Calculated properties

Compound & Space group & experiment & Functional & Result \\
\hline
Cu3(PO4)2 & P21/c, No. 14 & Cu3(PO4)2 (P-1): ordered moment 0.68 μB (for Cu) & HSE & magnitude of the largest Cu magnetic moment within atomic spheres 0.78 μ_B \\
Ce2UTaN6 & P21/c, No. 14 & - & HSE & magnitude of the largest Ce magnetic moment within atomic spheres 0.86 μ_B \\